{"compound": "TiPdGe", "space_group": "F-43m", "method": "DFT-r2SCAN", "cell volume per atom [Å3/atom]": 17.3, "lab value": "TiPdGe (P-62m): volume 15.52 Å³/atom (293 K, diffraction)"}
{"compound": "Mg2MnRuAl2", "space_group": "Cmmm", "method": "DFT-r2SCAN", "density of states within about 0.4 eV of the Fermi energy [states/eV per atom]": 0.472, "near-EF spin polarization [%]": -33.44, "maximum zone-centre vibrational frequency of the computational cell [cm^-1]": 377.3, "maximum site-projected spin moment [μ_B]": 3.461, "mixing energy relative to MgRuAl and MgMnAl in the Pmmm structure [meV per atom]": -28.66}
{"compound": "NaZnAsO4", "space_group": "I-4", "method": "DFT-r2SCAN", "remark": "doubtful: two programs disagree under PBEsol", "shortest bond length from O to its first coordination sphere [Å]": 1.693, "longest O bond length in the first coordination shell [Å]": 1.693}
{"compound": "TiSe", "space_group": "P6_3/mmc", "system": "under uniaxial strain of +0.5% in the [0001] direction", "method": "rMS-RPBEl", "cell volume per atom [Å3/atom]": 17.2, "lab value": "unstrained TiSe (P63/mmc): volume 17.06 Å³/atom (diffraction)"}
{"compound": "Mg2GaBiO6", "space_group": "R3", "system": "under biaxial strain of -3% in the (10-10) plane", "method": "PBEsol0", "cell volume per atom [Å3/atom]": 10.3}
{"compound": "Ru2IrAg", "space_group": "Pmmm", "method": "PET-OMAD-S (machine-learned potential)", "remark": "without LO-TO splitting", "ω_max(Γ) [cm^-1]": 222}
{"compound": "Zr2NbVN4", "space_group": "Pmm2", "method": "PBEsol+DMFT", "largest persistent d-electron local moment in the paramagnet [μ_B]": 0.700, "max. d-shell μ_inst [μ_B]": 1.838, "quasiparticle mass enhancement 1/Z": 1.471}
{"compound": "MgInAlO4", "space_group": "R3m", "system": "+3% uniaxial strain along [0001]", "method": "DFT-r2SCAN", "remark": "without LO-TO splitting", "ω_max(Γ) [cm^-1]": 686}
{"compound": "Cd2Be2SSe3", "space_group": "P3m1", "method": "DFT-HSE06", "remark": "without LO-TO splitting", "ω_max(Γ) [cm^-1]": 601}
{"compound": "Al2NP", "space_group": "Pmn21", "system": "at 12 GPa", "method": "DFT-PBEsol", "lowest zone-center optical phonon frequency (negative if imaginary) [cm^-1]": 85.46}
{"compound": "L12 MnPt3", "method": "r²SCAN+rVV10", "density of states within about 0.2 eV of the Fermi energy [states/eV per atom]": 0.711, "avg. Fermi velocity vF [10⁵ m/s]": 4.749, "near-EF spin polarization [%]": 21.67, "maximum site-projected spin moment [μ_B]": 4.039, "lab value": "ordered moment 3.6 μB (for Mn, 77 K, neutron diffraction with magnetization)"}
{"compound": "GeS2", "space_group": "I-42d", "method": "DFT-HSE06", "remark": "doubtful: the k-points may have missed a band edge, or a crossing of bands", "calculated band gap [eV]": 3.85, "lab value": "GeS2 (amorphous): optical gap 3.15 eV"}
{"compound": "HfTi5C6", "space_group": "P-3m1", "method": "DFT-HSE06", "calculated band gap [eV]": 0.00}
{"compound": "MgZnCuInS4", "space_group": "I-4", "system": "[001], [110] shear strain component = +4.5%", "method": "DFT-PBEsol", "lowest zone-center optical phonon frequency (negative if imaginary) [cm^-1]": 82.85}
{"compound": "In2ZrCl6", "space_group": "P-3m1", "method": "DFT (LDA)", "lowest zone-center optical phonon frequency (negative if imaginary) [cm^-1]": -39.84}
{"compound": "BaIn5", "space_group": "P6/mmm", "method": "PET-OMat-S (machine-learned potential)", "c44 [GPa]": 9.29, "ν_VRH": 0.395}
{"compound": "Rh3Al5", "space_group": "P-6m2", "method": "DFT-HSE06", "remark": "doubtful", "density of states within about 0.2 eV of the Fermi energy [states/eV per atom]": 0.376}
{"compound": "SrAlInSnO6", "space_group": "R3", "method": "r²SCAN50", "calculated band gap [eV]": 7.44}
{"compound": "InAlSe2", "space_group": "C2/m", "method": "DFT-PBEsol", "calculated band gap [eV]": 0.00}
{"compound": "AgAuBr2Cl2", "space_group": "P-1", "method": "rVV10", "remark": "doubtful: the gap is so narrow that the bands may be inverted", "directional harmonic mean hole mass ⟨1/mh*⟩⁻¹ [mₑ]": 1.099}
{"compound": "KO8", "space_group": "I4mm", "method": "DFT-r2SCAN", "cell length a [Å]": 5.046, "length of lattice vector c [Å]": 10.70, "mass per unit volume [g/cm^3]": 2.037, "average distance from each atom to its closest neighbor [Å]": 1.392}
{"compound": "LuScSe2O6F2", "space_group": "Pm", "method": "DFT-HSE06", "ΔHf [eV per atom]": -2.41}
{"compound": "Sr6ZrO8", "space_group": "Fm-3m", "system": "+3% uniaxial strain along [111]", "method": "DFT-r2SCAN", "E_strain [meV per atom]": 6.943, "stress along the uniaxial loading direction (positive for tension) [GPa]": 4.316}
{"compound": "Ti3Pt", "space_group": "Pm-3n", "system": "+3% shear strain between [001] and [110]", "method": "EAM (force field)", "lowest zone-center optical phonon frequency (negative if imaginary) [cm^-1]": 66.06}
{"compound": "Ba3V2O8", "space_group": "R-3m", "system": "+0.75% uniaxial strain along [1-100]", "method": "DFT-PBEsol", "remark": "without LO-TO splitting", "ω_max(Γ) [cm^-1]": 861}
{"compound": "CdHg4Zn3S8", "space_group": "R3m", "method": "DFT-PBEsol", "shear modulus (VRH average) [GPa]": 20.26, "VRH Young's modulus [GPa]": 55.05, "c11 [GPa]": 92.03, "c12 [GPa]": 46.90, "c13 [GPa]": 48.04}
{"compound": "Ag2CdSiSe4", "space_group": "I-42m", "method": "DFT-r2SCAN", "lowest zone-center optical phonon frequency (negative if imaginary) [cm^-1]": 27.37}
{"compound": "antiperovskite Sr3SnO", "space_group": "Pm-3m", "system": "under biaxial strain of -1.2% in the (001) plane", "method": "DFT (LDA)", "calculated band gap [eV]": 0.00}
{"compound": "Zr2Ru3PdSi3", "space_group": "Amm2", "method": "MACE-MPA-0 (machine-learned potential)", "remark": "without LO-TO splitting", "ω_max(Γ) [cm^-1]": 380}
{"compound": "Pb2ZnSSe2", "space_group": "P3m1", "method": "M06-SX", "calculated band gap [eV]": 1.19}
{"compound": "β-GaS", "space_group": "P63/mmc", "system": "+3.6% shear strain between [1-100] and [0001]", "method": "rVV10", "E_strain [meV per atom]": 0.920, "shear stress [GPa]": 0.352}
{"compound": "Ag3CuIn2", "space_group": "Pm", "method": "DFT (LDA)", "ΔHf [eV per atom]": -0.03}